Computed values

- CdLi2O4Si [I-42m]: r²SCAN volume 10.8 Å^3/atom [experimental value: CdLi2O4Si (Pnma): volume 11.11 Å³/atom (diffraction)]
- Ca4S2Si [Cmcm], neutral S vacancy (V_S), S-rich: r²SCAN energy of formation 5.09 eV
- HfTaPt2Ga2 [P-4m2]: a learned potential, on a structure that the potential relaxed and DFT didn't MLIP-relaxed volume (no DFT relaxation) 18.62 Å^3/atom, ΔEf with both energy and relaxation from an ML potential instead of DFT -0.731 eV atom⁻¹, MLP-predicted formation energy with respect to competing phases for a structure relaxed by the MLP only, without DFT 93 meV/atom
- Hf2ZrGe3 [Pnma], (120) surface: r²SCAN E_surf 1.34 J m⁻²